Calculated properties

crystal; symmetry; case; expt.; theory; remark; atomic volume [A^3/atom]
Ga4P3As; P3m1; -; -; HSE06; -; 21.0
Li3SH; Pm-3m; -; -; HSE06; -; 10.8
RbHI2; I4/mcm; -; -; PBEsol+D3(BJ); -; 33.9
AuRaSeF; P4/nmm; (110)-plane biaxial strain: -1.5%; -; PBEsol; -; 22.3
Cd2Sn2As2BiSb; C2; -; -; LDA; -; 30.6
MoNbTa; I4/mmm; -; -; BEEF-vdW; -; 17.4
Zn2V; P6/mmm; -; -; r²SCAN; "not the ground state; doubtful"; 13.6
CsNbS3; Amm2; -; -; r²SCAN; doubtful: it relaxed to a cell whose proportions differ from the given one's by over 8%; 30.3
HgMg2O3; C2/m; -; -; r2SCAN+D3(BJ)-ATM; -; 11.7
Nb3TaN4; Cm; -; -; r2SCAN+rVV10; -; 10.8
ZnPd3Ag2; P4/mmm; -; -; PBEsol; -; 14.9
Ba3MgO4; Pmmm; -; -; PBEsol; -; 18.3
MoBaO4; Cmcm; -; MoBaO4 (I41/a): volume = 16.67 Å³/atom (298 K, diffraction); r²SCAN; -; 19.1
Mg2H2O3; P-3m1; -; -; HSE06+D3; -; 8.3
SnZnF6; P312; -; SnZnF6 (R-3): volume = 13.55 Å³/atom (diffraction); LDA; -; 11.9
CuSb2; Pnnm; -; -; PET-OMAD-S (machine-learned potential); -; 22.4
Ti7Ge; Pm-3; -; -; r2SCAN+SOC; -; 16.7
HfZr3Mo6Cr2; R3m; -; -; PBEsol; -; 16.9
CaMg3O4; Pmmm; -; -; SevenNet-0 (machine-learned potential); -; 10.8
Hg5Mg3S6Se2; P3m1; -; -; r2SCAN+rVV10+SOC; -; 25.1
CaSrS2O8; R-3; -; -; SevenNet-0 (machine-learned potential); -; 13.4
La2P; Pnnm; -; -; BLYP; -; 35.1
half-Heusler IrTaGe; -; -; -; AM05; -; 17.6
Hf3ScC2S2; P3m1; -; -; PBEsol; -; 14.6